| crystal | space group | measured | theory | cell volume per atom [Å^3/atom] |
|---|---|---|---|---|
| SrSiN2 | P2_1/c | volume = 13.71 Å³/atom (150 K, diffraction) | HSE06 | 13.8 |
| LuNi2Si2 | I4/mmm | - | r2SCAN | 14.2 |
| Ti4Rh4SnSb3 | P-43m | - | r2SCAN | 19.0 |
| Ba16Cu15InO24 | Cm | - | r2SCANh | 21.3 |
| HfZr2N | Cmc2_1 | - | LDA | 16.9 |
| PrTeCl | P4/nmm | - | r2SCAN+rVV10 | 27.6 |
| CdAlAsSe | R3m | - | r2SCAN+rVV10 | 25.1 |
| KCuZnTe2 | I-4m2 | - | r2SCAN+rVV10 | 26.5 |
| Bi7ScSb8O32 | C2 | - | r2SCAN | 13.2 |
| Li4Sc2O5 | R3m | - | r2SCAN | 10.2 |
| Sr3Rh4Sn4 | I-43m | - | r2SCAN | 24.2 |
| Y3Sb2Te | I4/mmm | - | r2SCAN | 29.7 |
| V3Si2O8 | P2_1/c | - | HSE06 | 10.9 |
| elpasolite Cs2NaYCl6 | - | volume = 30.97 Å³/atom (diffraction) | r2SCAN+rVV10 | 30.0 |
| LaAl3Ge3 | R-3 | - | r2SCAN | 23.5 |
| Ta2Co3Si | P6_3/mmc | - | r2SCAN | 12.5 |
| Sr3ZnNb2O9 | P-3m1 | - | r2SCAN | 12.9 |
| Sc16Cu32AgGa15 | Im-3m | - | r2SCAN | 14.5 |
| CaSiAsP | I212121 | - | r2SCAN | 22.9 |
| LaCuOSe | P4/nmm | volume = 18.19 Å³/atom (diffraction) | r2SCAN | 18.1 |
| ScNi | Pm-3m | volume = 15.94 Å³/atom (diffraction) | r2SCAN+rVV10 | 15.4 |
| CdAlAsS | R3m | - | r2SCAN | 23.9 |
| anti-Th3P4-type La4Sb3 | - | volume = 31.89 Å³/atom (diffraction) | r2SCAN | 32.9 |
| Er2NpO6 | P4_2/mnm | - | r2SCAN+U | 14.3 |